Computed values

ordered Cd0.5Zn0.5Se (P-4m2, tetragonal), -2% uniaxial strain along [001] | DFT-PBEsol | bulk modulus B 60 GPa
hcp Ru (P63/mmc), at 3 GPa | PET-OMAD-S (machine-learned potential) | GH 197.8 GPa | Young's modulus E in the Hill approximation 496.6 GPa | C11 602.1 GPa | C12 183.0 GPa | C13 204.6 GPa | C33 659.2 GPa [expt.: Ru (P63/mmc) at ambient pressure: Young's modulus 430 GPa; Ru (hcp, P63/mmc) at ambient pressure: shear modulus 171 GPa (298 K, approximate), C11 562.6 GPa, C33 633.7 GPa (single crystal, 173 K); Ru (hexagonal, P63/mmc) at ambient pressure: C12 188 GPa (single crystal, 298 K), C13 167.4 GPa (single crystal, 293 K, ultrasonic)]
CuRu3 (P-6m2, hexagonal) | MACE-MPA-0 (machine-learned potential) | frequency of the lowest Γ-point optical mode (negative values denote imaginary frequencies) 104.6 1/cm
antifluorite dilithium telluride, +2.4% uniaxial strain along [111], other dimensions held | LDA (VWN) | calculated minimum direct energy gap 2.954 eV
γ-molybdenum monocarbide | LAK | atomic volume 10.6 Å³/atom
CdInAlO4 (R3m, rhombohedral) | DFT-PBEsol (remark: doubtful) | direction-averaged lattice contribution to the thermal conductivity at 300 K 10.81 W/(m·K) | lattice thermal conductivity κL along c at 300 K 5.063 W/(m·K) | average lattice thermal conductivity of the isotopically pure crystal at 300 K 10.93 W/(m·K) | ε∞ (isotropic average) 4.651 | long-wavelength index of refraction (isotropic average) 2.157
Hf2Ge (I4/mcm, tetragonal), -1.2% biaxial strain in the (001) plane | DFT (r2SCAN) | atomic volume 18.9 Å³/atom
ordered Cd0.5Zn0.5S (P-4m2, tetragonal), +2.4% biaxial strain in the (001) plane | DFT-PBEsol (remark: without LO-TO splitting) | top zone-centre optical mode 295 1/cm
GaAlN2 (P4/mmm) | DFT-PBEsol | bulk modulus B 248 GPa
ordered Zn0.25Hg0.75S (P-43m, cubic) | DFT-PBEsol | density ρ 6.943 g/cm³ | mean NN distance 2.416 Å | a-axis lattice constant 5.751 Å | Zn–neighbour distance averaged over the 4 closest atoms 2.339 Å | Hg–neighbour distance averaged over the 4 closest atoms 2.545 Å
B1 magnesium monosulfide, at 15 GPa | GW (G0W0@PBE) | calculated minimum direct energy gap 6.588 eV
NbMoN (P3m1) | DFT-PBE | calculated electronic band gap 0.00 eV
ZrTaC2 (P4/mmm, tetragonal), 1 + 1 superlattice | DFT (r2SCAN) | ρ(300 K) 20.3 μΩ-cm
Ti4Fe3Re (Im-3m) | DFT-PBEsol | heat of formation -0.43 eV per atom
HfTiC (R3m, rhombohedral) | r2SCAN+D3(BJ) | atomic volume 14.5 Å³/atom
GeSnSSe (R3m) | PET-OMAD-S (machine-learned potential) | GH 25.87 GPa | Young's modulus E in the Hill approximation 65.26 GPa | C11 90.70 GPa | C12 27.36 GPa | C13 33.14 GPa | C33 52.92 GPa
KSnP (P63mc, hexagonal) | DFT-PBEsol | atomic volume 28.8 Å³/atom
Zr3NbN4 (P4/mmm, tetragonal) | r2SCAN+D3(BJ)-ATM | atomic volume 11.7 Å³/atom
ordered In0.5Ga0.5N (R3m, rhombohedral) | DFT-PBEsol | calculated minimum direct energy gap 0.189 eV [expt.: In0.5Ga0.5N (alloy, wurtzite, P63mc): band gap 1.75 eV (film, 295 K, optical absorption)]
ordered Sn0.25Si0.75 (P3m1, trigonal), -1.6% biaxial strain in the (0001) plane | DFT (r2SCAN) | a-axis lattice constant 3.961 Å | c-axis lattice parameter 6.724 Å | density ρ 3.689 g/cm³ | mean NN distance 2.406 Å | d_min(Sn–first shell) 2.507 Å | longest Sn bond length in the first coordination shell 2.600 Å
B2 SrCd, +1.12% shear strain between [001] and [110] | DFT-PBEsol | ρ(300 K) 20.3 μΩ-cm
rock-salt ScS (Fm-3m), +0.8% uniaxial strain along [001] | DFT (r2SCAN) | N(E) within ~0.2 eV of EF 0.521 states/eV per atom | mean Fermi speed 7.388 10⁵ m/s | direction-averaged Drude plasma frequency 6.681 eV | ωp (basal plane) 6.712 eV | unscreened plasma frequency along c 6.620 eV | product of resistivity and electron mean free path, averaged over directions 8.622 10⁻¹⁶ Ω m²
Ba2N (R-3m) | DFT-PBEsol | atomic volume 33.3 Å³/atom [expt.: volume 35.03 Å³/atom (293 K, diffraction)]
Ti2PtAl (P3m1, trigonal) | PET-MAD-S 1.6 (machine-learned potential) | heat of formation -0.46 eV per atom
HfRuPdSi2 (I-4m2, tetragonal) | DFT-PBEsol | N(E) within ~0.2 eV of EF 0.397 states/eV per atom | GH 88.68 GPa | Young's modulus E in the Hill approximation 231.9 GPa | C11 296.5 GPa | C12 158.1 GPa | C13 136.9 GPa
AgCuAl2 (P2/m, monoclinic) | DFT (LDA) (remark: without LO-TO splitting) | top zone-centre optical mode 361 1/cm
LiPdAl2 (Fm-3m, cubic) | DFT-PBEsol | N(E) within ~0.2 eV of EF 0.224 states/eV per atom | mean Fermi speed 10.73 10⁵ m/s | GH 61.57 GPa | Young's modulus E in the Hill approximation 156.6 GPa | C11 151.9 GPa | C12 95.28 GPa
AlB2-type yttrium diboride, -1.5% biaxial strain in the (10-10) plane | DFT-PBEsol | ρ(300 K) 12.4 μΩ-cm [expt.: unstrained YB2 (P6/mmm): resistivity 39 μΩ cm (300 K)]
AlB2-type molybdenum diboride | DFT (r2SCAN) | N(E) within ~0.2 eV of EF 0.474 states/eV per atom | mean Fermi speed 6.719 10⁵ m/s | direction-averaged Drude plasma frequency 8.371 eV | ωp (basal plane) 8.028 eV | unscreened plasma frequency along c 9.019 eV | product of resistivity and electron mean free path, averaged over directions 5.201 10⁻¹⁶ Ω m²
GaAlAs2 (R-3m) | r2SCAN+rVV10 | calculated electronic band gap 0.00 eV
SrGaGeH (P3m1, trigonal) | DFT-PBE | atomic volume 20.0 Å³/atom
fluorite-type mercury difluoride | DFT-PBEsol | a-axis lattice constant 5.549 Å | density ρ 9.277 g/cm³ | mean NN distance 2.403 Å | Hg–neighbour distance averaged over the 8 closest atoms 2.403 Å [expt.: a = 5.54 Å (fluorite type)]